Calculated properties

1. ZrTi2TaN4 in P2/m, V substituting for Ta, 1 in 4: HSE density of states within about 0.4 eV of the Fermi level 0.293 states/eV per atom, spin polarisation near the Fermi level -6.26 %, largest spin moment on one atom 2.010 μB
2. monoclinic Y3Ga2SnGe in Cm: PET-OMat-S (machine-learned potential) volume 24 Å³ per atom
3. ScInTe2, (10-10) surface slab, about 11 Å thick, orientation given in the ordered crystal's axes, with thallium in place of the outermost indium: MS-B86bl work function 3.4 eV
4. orthorhombic Y3C in Immm: GGA-PBEsol (remark: doubtful: it relaxed to a cell whose proportions differ from the given one's by over 8%) computed band gap 0.0 eV
5. IrCuAl2 in Cmme: r²SCAN lattice constant a 5.070 Å, lattice constant b 8.055 Å, lattice constant c 5.206 Å [measured: a = 5.065 Å (X-ray powder diffraction, on the paper's own axes)]
6. tetragonal Sc12TiAl3 in P4/mmm, neutral vacancy on the Al sublattice (V(Al)) (site 1 of 2), 32 atoms per supercell: HSE density of states within about 0.4 eV of the Fermi level 1.107 states/eV per atom
7. tetragonal Pd4Ni in I4/mmm, (001) surface plane, 9.3 Å slab: GGA-PBEsol spin polarisation near the Fermi level -38.51 %
8. hcp Ba in P63/mmc, (10-10) surface, 3.8 Å film: HSE03 work function 2.4 eV [measured: Ba (bcc, Im-3m): work function = 2.5 eV (photoelectric)]
9. tetragonal AgBF5 in P4/n, O replacing F (O(F)) (2-fold site), dopant: O, 5%: HSE density of states within about 0.4 eV of the Fermi level 0.264 states/eV per atom
10. triclinic Y8ZnAl2 in P-1, Sr replacing Y (Sr(Y)) (next to 2 Al, 10 Y and 1 Zn), 1/24 substitution: r²SCAN lattice constant a 5.099 Å, lattice constant b 6.770 Å, lattice constant c 9.628 Å, mean distance from the doped site to its 13 nearest neighbours 3.618 Å, change in volume per atom 1.353 %
11. cubic PdCu7 in Fm-3m, Ag replacing Pd (Ag(Pd)), 1/4 substitution: SCAN+rVV10 (remark: doubtful: it includes the strain energy of another functional's geometry) substitution energy 1.0 eV
12. Sc5Al3N8 in P4mm: HSE formation energy -1.7 eV per atom
13. tetragonal Mg3La4Ge in P4/mmm: r²SCAN lattice constant a 3.994 Å, lattice constant c 15.14 Å, density 4.820 g/cm³, mean distance to the nearest neighbour 3.308 Å, shortest distance between two atoms 3.056 Å
14. tetragonal GdZnAsO in P4/nmm, (100) surface plane, 7.9 Å slab: HSEsol computed band gap 1.5 eV
15. Ti2Ir in I4/mmm, (100) surface, 7.6 Å film: GGA-PBEsol work function 3.9 eV
16. monoclinic LuVO4 in P2/c, (001) surface plane, 10.1 Å slab: GGA-PBEsol mean distance to the nearest neighbour 1.817 Å, distance between the film's outermost nuclei 9.689 Å, shortest distance between two atoms 1.689 Å